[LAK] cubic Ba1 Nb1 O6 Sr1 Zr1 in F-43m: ΔHf = -3.33 eV/atom
[PBE+D3(BJ)] rhombohedral Cl1 Y1 in R-3m: DOS at the Fermi level = 2.123 states/eV per atom, average Fermi velocity = 1.151 10⁵ m/s
[GGA-PBE] rhombohedral C1 O1 Ti2 in R-3m: volume per atom = 10.1 A^3/atom
[MACE-MPA-0 (machine-learned potential)] tetragonal Al1 Ga1 Ti2 in P4/mmm, +2.25% biaxial strain parallel to (001), zero out-of-plane strain: ΔE vs. the undeformed cell = 12.80 meV atom⁻¹, ⟨σ∥⟩ (tension positive) = 5.402 GPa
[GGA-PBEsol] rhombohedral Ga2 N1 Sb1 in R3m: crystal density = 6.399 g/cc, average nearest-neighbour interatomic distance = 2.279 angstrom, lattice parameter a = 3.150 angstrom, c = 49.86 angstrom, average N-site bond length (4 nearest neighbors) = 1.946 angstrom
[MACE-MPA-0 (machine-learned potential)] AuAgIn3 in C2: Voigt–Reuss–Hill shear modulus = 7.49 GPa, E_Hill = 21.20 GPa
[GGA-PBE] LiAgF2 in Pmn21: crystal density = 4.661 g/cc, average nearest-neighbour interatomic distance = 1.988 angstrom, lattice parameter a = 3.143 angstrom, length of lattice vector b = 6.801 angstrom, c = 5.093 angstrom, shortest distance between silver and a neighbouring atom = 2.317 angstrom
[DFT-LDA] cubic Fe in Im-3m, under biaxial strain of +1.6% in the (001) plane: volume per atom = 10.6 A^3/atom [experiment: unstrained Fe (Im-3m): volume 11.73 Å³/atom (diffraction)]
[GGA-PBEsol] tetragonal Al1 In4 P1 Sb4 in P4mm: crystal density = 6.461 g/cc, average nearest-neighbour interatomic distance = 2.869 angstrom, lattice parameter a = 3.948 angstrom, c = 16.56 angstrom, average P-site bond length (5 nearest neighbors) = 2.758 angstrom
[PET-OMat-S+D3(BJ) (machine-learned potential)] In2SeS in P-6m2, +1.5% biaxial strain in the (0001) plane: ΔE vs. the undeformed cell = 3.119 meV atom⁻¹, ⟨σ∥⟩ (tension positive) = 1.119 GPa
[rVV10] Pb2FeTaO6 in Pmm2 (remark: not the ground state): volume per atom = 13.3 A^3/atom
[r²SCAN] cubic Co1 Mo1 Si1 in F-43m: volume per atom = 14.0 A^3/atom
[PBE+D3(BJ)] ZrVS2Se2 in Pm, -1% uniaxial strain along [001]: electronic density of states near the Fermi level (within about 0.2 eV) = 0.488 states/eV per atom, DOS spin polarization near EF = 72.04 %, maximum site-projected spin moment = 1.066 μB, ΔE vs. the undeformed cell = 0.800 meV atom⁻¹, uniaxial stress (tension positive) = -1.141 GPa
[revPBE+D3(BJ)] theta-Al2O3: volume per atom = 9.3 A^3/atom [experiment: volume 9.37 Å³/atom (diffraction)]
[r²SCAN] LiF in Fm-3m, +0.5% biaxial strain in the (001) plane: volume per atom = 8.2 A^3/atom [experiment: unstrained LiF (Fm-3m): volume 8.17 Å³/atom (diffraction)]
[GGA-PBEsol] L12 Ni3Ge (remark: without LO-TO splitting): highest optical phonon frequency at Γ = 297 cm^-1